## TiSnS2Se2 [P3m1], neutral Se vacancy (next to 3 Ti), 24-atom cell
B3LYP results
calculated energy gap between occupied and unoccupied states: 0.000 eV
M_tot per cell: 2 μB
highest spin magnetic moment among all atomic sites: 0.613 μB

## zinc-blende SiC
GFN1-xTB (tight binding) results
atomic volume: 11.3 Å³ per atom
expt.: volume = 10.35 Å³/atom (diffraction)

## ScLuO3, (001) surface slab, thickness ≈ 12 Å, indices referred to the ordered cell
PBE results
valence band maximum below the vacuum level: 6.07 eV

## trigonal ordered Mg0.5Zn0.5O [No. 156], substitutional copper on the zinc site (site 1 of 2), 12.5% Cu-doped
RPBE results
M_tot per cell: 1 μB
highest spin magnetic moment among all atomic sites: 0.570 μB

## tetragonal TiAu4 [No. 87]
PBEsol results
formation enthalpy: -0.33 eV atom⁻¹

## cattierite (CoS2), (001) facet, 5.4 Å thick
HSEsol results
highest spin magnetic moment among all atomic sites: 0.983 μB

## β-NiMn
PBE results
cell length a: 2.921 Å
expt.: a = 2.97 Å (β, cubic, powder, precipitate isolated from aged Fe-Ni-Mn martensite, X-ray diffraction)

## manganite (HMnO2), substitutional chlorine on the oxygen site (3-fold site), substituted fraction x = 1/16
HSEsol results
calculated energy gap between occupied and unoccupied states: 0.742 eV
M_tot per cell: 1 μB
highest spin magnetic moment among all atomic sites: 4.047 μB

## monoclinic NiCdAl4 [No. 12]
PET-OMat-S (machine-learned potential) results
atomic volume: 18.1 Å³ per atom

## Ni3RuPt2 [C2/m]
MACE-MPA-0 (machine-learned potential) results
compression modulus: 230 GPa

## monoclinic In3Al3As5Sb [No. 8], substitutional zinc on the aluminum site (site 3 of 3), 11.1% Zn-doped
PBE results
cell length a: 14.08 Å
b: 4.273 Å
lattice parameter c: 12.07 Å
⟨dNN⟩ (dopant site, 4-fold coordination): 2.517 Å
per-atom volume change ΔV/V0: -0.176 %

## Zr2CSn MAX phase, substitutional chlorine on the carbon site, substituted fraction x = 1/8
r2SCAN results
cell length a: 3.391 Å
lattice parameter c: 14.76 Å
⟨dNN⟩ (dopant site, 6-fold coordination): 2.509 Å
per-atom volume change ΔV/V0: 1.601 %

## orthorhombic perovskite NaMgF3, (001) facet, 10.7 Å thick
MACE-MPA-0 (machine-learned potential) results
surface energy γ: 0.67 J m-2

## Mo2Ni3P [P63/mmc], (10-10) surface, 12.2 Å film
PBEsol results
surface energy γ: 2.88 J m-2

## CsI3 [Pnma], (001) surface, 5.2 Å film
PBE results
electron affinity χ: 4.03 eV

## cubic Li4Zn4AsP3 [No. 215]
PBE results
conduction-band effective mass: 0.25 m_0

## monoclinic ordered Sn0.5Si0.5O2 [No. 4]
PBE results
average bond length from Sn to its 4 closest atoms: 1.975 Å

## orthorhombic ordered Sn0.5Ge0.5O2 [No. 65], (010) facet, 9.8 Å thick
r2SCAN results
remark: doubtful: it includes the strain energy of another functional's geometry
surface energy γ: 1.38 J m-2

## trigonal Ge3As4 [No. 159], substitutional sulfur on the arsenic site (site 2 of 4), substituted fraction x = 1/16
PBE results
remark: doubtful: it includes the strain energy of another functional's geometry
substitution energy E_sub: 0.06 eV

## InGaN2 [R3m], (11-20) surface, 8.4 Å film
PBEsol results
⟨dNN⟩: 1.957 Å
extent of the slab's atomic coordinates along the surface normal: 7.099 Å
shortest interatomic distance: 1.858 Å

## tetragonal AuIn [No. 123], (110) facet, 5.3 Å thick
revPBE results
density of states within about 0.2 eV of the Fermi energy: 0.411 states/eV per atom

## orthorhombic GaAl2As3 [No. 44], (010) facet, 6.1 Å thick
SCAN results
remark: doubtful: it includes the strain energy of another functional's geometry
surface energy γ: 0.93 J m-2

## alpha-Nb2C [No. 62]
optB88-vdW results
remark: doubtful: it includes the strain energy of another functional's geometry
formation enthalpy: -0.53 eV atom⁻¹
expt.: Nb2C (phase not stated): formation enthalpy = -186.3 kJ/mol (298 K)

## hexagonal ordered W0.25Mo0.75S2 [No. 187], neutral molybdenum vacancy (site 1 of 2), 48-atom supercell
PBE+D3(BJ) results
remark: doubtful: the moment doesn't fit the electron count, so bands are partly filled on this k-mesh
M_tot per cell: 1.804 μB
highest spin magnetic moment among all atomic sites: 0.246 μB